BaSrZr2O6 in P4/mmm was studied in DFT-PBEsol, where its a equals 4.152 Å, its c lattice constant equals 8.302 Å, its crystal density equals 5.841 g/cm3 and its average nearest-neighbor distance equals 2.239 Å. BaYbPBr in R3m was studied in DFT-PBE, where its a equals 4.445 Å, its c lattice constant equals 22.55 Å, its crystal density equals 5.441 g/cm3, its average nearest-neighbor distance equals 3.038 Å, its shortest Yb–neighbor distance in the first coordination shell equals 2.899 Å and its longest Yb bond length in the first coordination shell equals 3.230 Å. Within DFT-PBE, Pd8PI in P-4 is found to have an a of 5.304 Å, a c lattice constant of 5.889 Å, a crystal density of 10.12 g/cm3, an average nearest-neighbor distance of 2.409 Å, a shortest Pd–neighbor distance in the first coordination shell of 2.357 Å and a longest Pd bond length in the first coordination shell of 2.414 Å. Measurements on NbN (P-6m2) find a = 2.95, c = 2.772 Å (WC type, N-deficient, NbN0.80-NbN0.90). Measurements on NbN (phase not stated) find a density of 8.4 g/cm³ (298 K). WC-type niobium nitride was studied in DFT-PBEsol, where its a equals 2.934 Å, its c lattice constant equals 2.856 Å, its crystal density equals 8.340 g/cm3, its average nearest-neighbor distance equals 2.215 Å, its shortest N–neighbor distance in the first coordination shell equals 2.215 Å and its longest N bond length in the first coordination shell equals 2.215 Å. Zn2NiO3 in P-3m1 (-3% biaxial strain parallel to (0001)) was studied in DFT-PBE, where its a equals 2.948 Å, its c lattice constant equals 7.616 Å, its crystal density equals 6.878 g/cm3, its average nearest-neighbor distance equals 2.118 Å, its shortest Zn–neighbor distance in the first coordination shell equals 2.132 Å and its longest Zn bond length in the first coordination shell equals 2.134 Å. Experimentally, Bi2SeO5 (Aem2) has a = 11.425, b = 16.244, c = 5.487 Å (293 K, diffraction, on the paper's own axes). α-Bi2SeO5 in Aem2 (+1% uniaxial strain along [001]) was studied in PBE+D3(BJ), where its a equals 11.33 Å, its unit-cell edge length b equals 16.37 Å, its c lattice constant equals 5.579 Å, its crystal density equals 7.410 g/cm3, its average nearest-neighbor distance equals 1.959 Å and its shortest Se–neighbor distance in the first coordination shell equals 1.717 Å. Measurements on LiMnPO4 (Pnma) find a = 10.419, b = 6.088, c = 4.73 Å (150 K, four-circle X-ray diffraction, on the paper's own axes) and a density of 3.34 g/cm³ (lithiophilite, printed as specific gravity). Within DFT-PBEsol, lithium manganese phosphate in Pnma (remark: not the ground state) is found to have an a of 10.39 Å, a unit-cell edge length b of 6.078 Å, a c lattice constant of 4.719 Å, a crystal density of 3.497 g/cm3, an average nearest-neighbor distance of 1.708 Å and a shortest interatomic distance involving Mn of 2.107 Å. YSc2N3 in P-3m1 (-1% uniaxial strain parallel to [0001]) was studied in DFT-PBE, where its a equals 3.297 Å, its c lattice constant equals 7.971 Å, its crystal density equals 4.888 g/cm3, its average nearest-neighbor distance equals 2.306 Å, its shortest Y–neighbor distance in the first coordination shell equals 2.383 Å and its longest Y bond length in the first coordination shell equals 2.383 Å. PbSiCSn in Cm was studied in DFT-PBEsol (remark: doubtful: the cell's symmetry or starting geometry may have kept it from a lower structure), where its a equals 27.18 Å, its unit-cell edge length b equals 3.216 Å, its c lattice constant equals 5.808 Å, its crystal density equals 7.343 g/cm3 and its lattice angle β of the conventional cell equals 101.9 degrees. In experiments on TiN (face-centred cubic, Fm-3m) at ambient pressure, the density is 5.4 g/cm³ (298 K). In experiments on TiN (rock salt, Fm-3m) at ambient pressure, a = 4.24 Å (300 K). osbornite (titanium nitride) (P = 6 GPa) was studied in DFT-PBEsol, where its a equals 4.178 Å, its crystal density equals 5.636 g/cm3, its average nearest-neighbor distance equals 2.089 Å, its shortest N–neighbor distance in the first coordination shell equals 2.089 Å, its longest N bond length in the first coordination shell equals 2.089 Å and its ΔV/V equals -1.900 %. Measurements on LaAlO3 (pseudocubic perovskite, R-3c) find a density of 6.51 g/cm³ (single crystal, 298 K). lanthanum aluminate in Imma was studied in DFT-PBEsol, where its a equals 5.339 Å, its unit-cell edge length b equals 7.539 Å, its c lattice constant equals 5.362 Å, its crystal density equals 6.583 g/cm3, its average nearest-neighbor distance equals 2.010 Å and its shortest interatomic distance involving Al equals 1.899 Å. Within DFT-PBE, Ti2HfCN2 in Immm (P = 8 GPa) is found to have an a of 3.066 Å, a unit-cell edge length b of 4.388 Å, a c lattice constant of 9.176 Å, a crystal density of 8.452 g/cm3, an average nearest-neighbor distance of 2.158 Å and a shortest Ti–neighbor distance in the first coordination shell of 2.145 Å. Experiment gives CuI (F-43m) a = 6.06 Å (zincblende) and a density of 5.67 g/cm³ (cubic, 298 K). Within PBE+D3(BJ), gamma-CuI in F-43m (started as zinc blende) is found to have an a of 5.971 Å, a crystal density of 5.942 g/cm3, an average nearest-neighbor distance of 2.585 Å and a shortest interatomic distance involving Cu of 2.585 Å. Within DFT-PBEsol, InGaAl3P5 in Imm2 (+1.2% biaxial strain parallel to (010)) is found to have an a of 3.965 Å, a unit-cell edge length b of 3.893 Å, a c lattice constant of 28.06 Å, a crystal density of 3.223 g/cm3, an average nearest-neighbor distance of 2.395 Å and a shortest In–neighbor distance in the first coordination shell of 2.520 Å. Y8O8STe3 in P4/mmm was studied in DFT-PBEsol, where its a equals 3.852 Å, its c lattice constant equals 24.36 Å, its crystal density equals 5.760 g/cm3 and its average nearest-neighbor distance equals 2.442 Å. Within DFT-PBEsol, CoNiGeSi in Pmm2 (+1.6% uniaxial strain parallel to [001]) is found to have an a of 2.951 Å, a unit-cell edge length b of 3.337 Å, a c lattice constant of 4.830 Å, a crystal density of 7.624 g/cm3, an average nearest-neighbor distance of 2.370 Å and a shortest Co–neighbor distance in the first coordination shell of 2.361 Å. Within DFT-PBEsol, TiNb2CN2 in Imm2 (+0.75% uniaxial strain parallel to [001]) is found to have an a of 3.057 Å, a unit-cell edge length b of 4.333 Å, a c lattice constant of 9.369 Å, a crystal density of 7.324 g/cm3, an average nearest-neighbor distance of 2.145 Å and a shortest Nb–neighbor distance in the first coordination shell of 2.168 Å. CsAgVF6 in Imma was studied in PBE+U, where its a equals 7.704 Å, its unit-cell edge length b equals 7.812 Å and its c lattice constant equals 10.90 Å. When TaC (Fm-3m) is measured, a = 4.465 Å (fcc) and the density is 14.5 g/cm³ (NaCl type, X-ray density). rock-salt TaC in Fm-3m was studied in DFT (r2SCAN), where its a equals 4.462 Å, its crystal density equals 14.43 g/cm3, its average nearest-neighbor distance equals 2.231 Å and its shortest interatomic distance involving Ta equals 2.231 Å. HfZrS4 in Pmmn was studied in DFT-PBEsol, where its a equals 4.346 Å, its unit-cell edge length b equals 4.347 Å, its c lattice constant equals 12.60 Å, its crystal density equals 5.552 g/cm3 and its average nearest-neighbor distance equals 2.524 Å. Fe3CoB4 in Pm (-3% uniaxial strain parallel to [010]) was studied in DFT-PBE, where its a equals 3.997 Å, its unit-cell edge length b equals 2.881 Å, its c lattice constant equals 5.452 Å, its crystal density equals 7.133 g/cm3, its average nearest-neighbor distance equals 1.944 Å and its shortest Co–neighbor distance in the first coordination shell equals 2.083 Å. Zr2GeSiO8 in P-4m2 was studied in DFT-PBEsol, where its a equals 5.917 Å, its c lattice constant equals 8.390 Å, its crystal density equals 2.324 g/cm3, its average nearest-neighbor distance equals 1.727 Å, its shortest Ge–neighbor distance in the first coordination shell equals 1.738 Å and its longest Ge bond length in the first coordination shell equals 1.738 Å. Nb3MoSe8 in Pmm2 (-3% biaxial strain parallel to (010)) was studied in rev-vdW-DF2, where its a equals 3.314 Å, its unit-cell edge length b equals 13.03 Å, its c lattice constant equals 5.745 Å, its crystal density equals 6.736 g/cm3, its average nearest-neighbor distance equals 2.567 Å and its shortest Mo–neighbor distance in the first coordination shell equals 2.544 Å. Sm2Cr17C3 in R-3m was studied in DFT-PBE, where its a equals 8.767 Å and its c lattice constant equals 12.60 Å.